Simulation summary

crystal, symmetry, system, theory, remark, result, experiment
TaPd3, "Pm-3m, no. 221", -, G₀W₀@r²SCAN, -, excited-electron lifetime at 2 eV from one-shot GW 1.9 fs; inelastic mean free path (IMFP) of 2 eV electrons from G₀W₀ 1.1 nm; inelastic mean free path (IMFP) of 5 eV electrons from G₀W₀ 1.2 nm; quasihole lifetime at 2 eV from one-shot GW 11.0 fs; hot-hole inelastic mean free path λh at 2 eV from one-shot GW 4.3 nm, -
Na3MoN3, "Cc, no. 9", -, "r²SCAN with the gap of HSE06, with independent particles", -, largest principal value of the long-wavelength refractive index n∞ 2.24; Wemple–DiDomenico oscillator energy 5.9 eV, -
SrMg2Zn3, "Cmmm, no. 65", -, r²SCAN, -, V/N 21.5 Å³/atom, -
WAl4, "Cmmm, no. 65", -, G₀W₀@r²SCAN, -, excited-electron lifetime at 2 eV from one-shot GW 4.8 fs; inelastic mean free path (IMFP) of 2 eV electrons from G₀W₀ 2.73 nm; inelastic mean free path (IMFP) of 5 eV electrons from G₀W₀ 1.3 nm; quasihole lifetime at 2 eV from one-shot GW 3.5 fs; hot-hole inelastic mean free path λh at 2 eV from one-shot GW 1.6 nm, -
Mg2InAsN4, Pmn21, (010) surface, r²SCAN, -, surface energy 1.35 J/m², -
Hf3O, "R-3c, no. 167", -, GGA-PBEsol, -, V/N 16.8 Å³/atom, -
chalcopyrite-type ZGP, -, -, r²SCAN, -, "r2SCAN phonon thermal conductivity in the a direction at 300 K from Boltzmann transport theory 41.46 W/(m K); lattice thermal cond. κ_latt ∥ b (T = 300 K, r2SCAN, Boltzmann eq.) 41.46 W/(m K); c-axis lattice thermal conductivity at 300 K from the Boltzmann transport equation with r2SCAN 41.46 W/(m K); phonon mean-free-path at a normalised accumulated thermal conductivity of 0.5 at 300 K (Peierls–Boltzmann equation, r²SCAN) 502.1 nm; isotropic average of the lattice thermal conductivity tensor at 300 K without isotopic disorder (phonon Boltzmann equation, r2SCAN meta-GGA) 45.06 W/(m K); proportion of heat-carrying phonon scattering due to four-phonon interactions in an r2SCAN BTE calculation at 300 K 8.0 %", "thermal conductivity 35 W/(m K) (in the basal plane, 300 K), thermal conductivity 36 W/(m K) (chalcopyrite, single crystal, along c)"
VMo2O6, "P4_2/mnm, no. 136", -, r²SCAN, -, enthalpy of formation -2.27 eV/atom, -
Ta4NiGa, I422, spin-orbit: if heavy, "the Boltzmann equation for a metal (on r²SCAN's electron-phonon coupling, with PBEsol's spin-orbit correction)", -, "electron-phonon resistivity ρe-ph at T = 300 K 69.76 uOhm cm; phonon-limited resistivity at 300 K along the most conductive direction (r2SCAN, with any spin-orbit correction) 67.07 uOhm cm; resistivity along the most resistive direction divided by that along the least resistive (r²SCAN, any spin-orbit correction included) 1.06; electron mean free path λ at 300 K (r2SCAN, with any SOC correction) 2.3 nm; τ_Drude (300 K, r2SCAN, SOC-corrected where applicable) 7.7 fs; r2SCAN square-wire resistivity ρ (w = 8 nm, T = 300 K, any SOC correction included) 82.9 uOhm cm", -
Fe6IrSi, "P4/mmm, no. 123", -, "r²SCAN, from the optical spectrum", -, intraband plasma frequency 4.94 eV, -
defect chalcopyrite cadmium thiogallate, -, -, HSE, -, calculated electronic band gap 3.31 eV, "band gap 3.44 eV (298 K, direct; nature of gap disputed, absorption)"
Bi2Te2S, R-3m, -, "strained cells' levels (r²SCAN, without spin-orbit coupling)", -, electron deformation potential 5.1 eV, -
TiRu6P4, P-6m2, -, G₀W₀@r²SCAN, -, excited-electron lifetime at 2 eV from one-shot GW 4.7 fs; inelastic mean free path (IMFP) of 2 eV electrons from G₀W₀ 1.4 nm; inelastic mean free path (IMFP) of 5 eV electrons from G₀W₀ 0.7 nm; quasihole lifetime at 2 eV from one-shot GW 5.2 fs; hot-hole inelastic mean free path λh at 2 eV from one-shot GW 0.9 nm, -
Sn5SbTe4, I4/mmm, -, r²SCAN+rVV10, -, shear modulus 26 GPa; Young's modulus E 66 GPa, -
MnZr2O6, "C2/m, no. 12", -, Boltzmann equation in r²SCAN+U, without scattering by spins, "κ_lat anisotropy ratio (max/min) at 300 K from BTE calculations using r2SCAN with a Hubbard U correction 1.45; lattice thermal conductivity along the least conductive direction at 300 K (BTE, r2SCAN+U) 11.57 W/(m K); average lattice thermal conductivity at 300 K (r2SCAN+U) 14.8 W/(m K)", -
Cd2Nb2O7, Fd-3m, -, HSEsol, -, enthalpy of formation -2.24 eV/atom, -
TaBeB, "P-6m2, no. 187", -, "the bands' velocities (r²SCAN, with PBEsol's spin-orbit correction)", -, "Drude plasma frequency from r2SCAN, SOC-corrected where applicable 1.84 eV", -
MgMo2O4, "Fd-3m, no. 227", -, r²SCAN+U, -, V/N 12.1 Å³/atom, -
Hf3Al4C6, R-3m, -, "r²SCAN, with independent particles", -, k_film(365 nm) 1.20; 365 nm refractive index (RI) of the film 2.81, -
IrAl3, P63/mmc, -, r²SCAN, -, V/N 15.3 Å³/atom, -
Ti3WN6, "Cmc2_1, no. 36", -, r²SCAN, -, V/N 11.0 Å³/atom, -
TaI4, C2/m, -, strained cells' stresses (r²SCAN+rVV10), -, longitudinal modulus M passed to AMSET 31 GPa, -
BeAl2SiN4, I-42m, -, Boltzmann equation in the hybrid HSE06, -, "wave-like tunneling fraction of κL at 300 K from the Boltzmann transport equation with HSE06 0.24 %; κL,max/κL,min at 300 K (HSE06, BTE) 1.18; min. principal κL (300 K, BTE, HSE06) 107.64 W/(m K); average phonon linewidth as a percentage of frequency at 300 K from a BTE calculation at the HSE06 level 0.24 %; average κL at 300 K (HSE06, BTE) 113.97 W/(m K); average lattice thermal conductivity at 300 K for a grain size of 20 nm (HSE06) 20.5 W/(m K)", -
Ga2AlTe3, "C2/m, no. 12", -, r²SCAN, -, enthalpy of formation -0.46 eV/atom, -
AgAl5S8, "F-43m, no. 216", -, HSE, -, calculated smallest direct gap 2.40 eV, -
double perovskite Ca2ScNbO6, -, -, r²SCAN, -, shear modulus 96 GPa; Young's modulus E 241 GPa, -
Cu8Ga, "I4/mmm, no. 139", (110)-oriented surface, r²SCAN, -, surface energy 1.58 J/m², -
HfTa2N, "P4/nmm, no. 129", -, GGA-PBEsol, -, V/N 14.8 Å³/atom, -
Ra2MnS3, Pnma, -, r²SCAN+rVV10, -, "phonon mean-free-path at a normalised accumulated thermal conductivity of 0.5 at 300 K (Peierls–Boltzmann equation, r²SCAN) 55.4 nm; proportion of heat-carrying phonon scattering due to four-phonon interactions in an r2SCAN BTE calculation at 300 K 5.5 %", -
Ga2SiS, I-42d, -, perturbation theory (r²SCAN), -, ε∞ used in AMSET 10.2, -
MgZn2Se3, "Cc, no. 9", -, r²SCAN, -, enthalpy of formation -1.05 eV/atom, -
Sr2CuGa3, "Fmmm, no. 69", (111)-oriented surface, r²SCAN, -, surface energy 0.71 J/m², -